Simulation summary

DFT (r2SCAN) gives Ca2Ag2In3 (C2/m) a mean Bader basin volume (Ca) of 15.7 Å³, a mean Bader basin volume (Ag) of 26.9 Å³ and a mean Bader basin volume (In) of 29.1 Å³.
r2SCAN+rVV10 gives BaPdAuBi2 (P21/m) a reflectance (450 nm) of 46 %, a reflectance (550 nm) of 45 %, a reflectance (633 nm) of 48 % and a reflectance (650 nm) of 48 %.
DFT (r2SCAN) gives Mn2CuGe2 (Pmma, no. 51) a volume of 14.5 Å³/atom.
r2SCAN+rVV10 predicts that PdInTe4 (C2/m) has a plasma frequency of 4.47 eV, a rms Fermi velocity of 6.84 ×10⁵ m/s, a resistivity times mean free path of 17.6 ×10⁻¹⁶ Ω m², a lowest plasma frequency of 4.21 eV, a highest plasma frequency of 4.89 eV and a resistivity times mean free path along best axis of 15.4 ×10⁻¹⁶ Ω m².
DFT (r2SCAN) predicts that Fe5Ir (P4/mmm) has a sizes of spin moments (with spin-orbit coupling, Ir) of 0.79 μB and a net spin moment (with spin-orbit coupling) of 14.84 μB per formula unit.
In the lab, VCl3 (R-3) shows a band gap of 2.08 eV (film, 1 layer, 4.3 K, scanning tunnelling spectroscopy). GW (G0W0 from r2SCAN) gives vanadium(III) chloride (P-1, no. 2) a theoretical band gap of 2.10 eV.
DFT (r2SCAN) predicts that ThHfN2Te (P2_1/m, no. 11) has a quadrupole coupling size (Hf) of 2836 MHz, a highest NQR line (Hf) of 604 MHz, a field gradient Vzz (Te) of -7.71 ×10²¹ V/m² and a field gradient's asymmetry (Te) of 0.75.
hybrid DFT (HSE06) gives MgV3I8 (C2/m, no. 12) a theoretical least direct gap of 3.82 eV and a theoretical band gap with spin-orbit coupling of 3.67 eV.
DFT (r2SCAN) gives MgCu4Al8 (I4/mmm) a reflectance (450 nm) of 78 %, a reflectance (550 nm) of 75 %, a reflectance (633 nm) of 72 % and a reflectance (650 nm) of 72 %.
r2SCAN+rVV10 predicts that C8H6ClF3N2O4 (P-1, no. 2) has an elastic constant (C24) of -3.7 GPa, an elastic constant (C25) of 0.8 GPa, an elastic constant (C26) of 1.1 GPa, an elastic constant (C34) of -7.1 GPa, an elastic constant (C35) of 2.4 GPa and an elastic constant (C36) of -0.1 GPa.
DFT (r2SCAN) predicts that Th6TcPb2 (P-62m, no. 189) has a states at the Fermi level per eV per atom of its element (Th 6d) of 0.80, a states at the Fermi level per eV per atom of its element (Th 5f) of 0.26, a states at the Fermi level per eV per atom of its element (Tc 4d) of 0.40, a states at the Fermi level per eV per atom of its element (Pb 6s) of 0.022 and a states at the Fermi level per eV per atom of its element (Pb 6p) of 0.43.
DFT (r2SCAN) predicts that LaYGe2 (Amm2, no. 38) has a field gradient Vzz (La) of -4.63 ×10²¹ V/m², a field gradient's asymmetry (La) of 0.60, a quadrupole coupling size (La) of 23.0 MHz, a highest NQR line (La) of 4.75 MHz, a field gradient Vzz (Y) of 2.13 ×10²¹ V/m² and a field gradient's asymmetry (Y) of 0.02.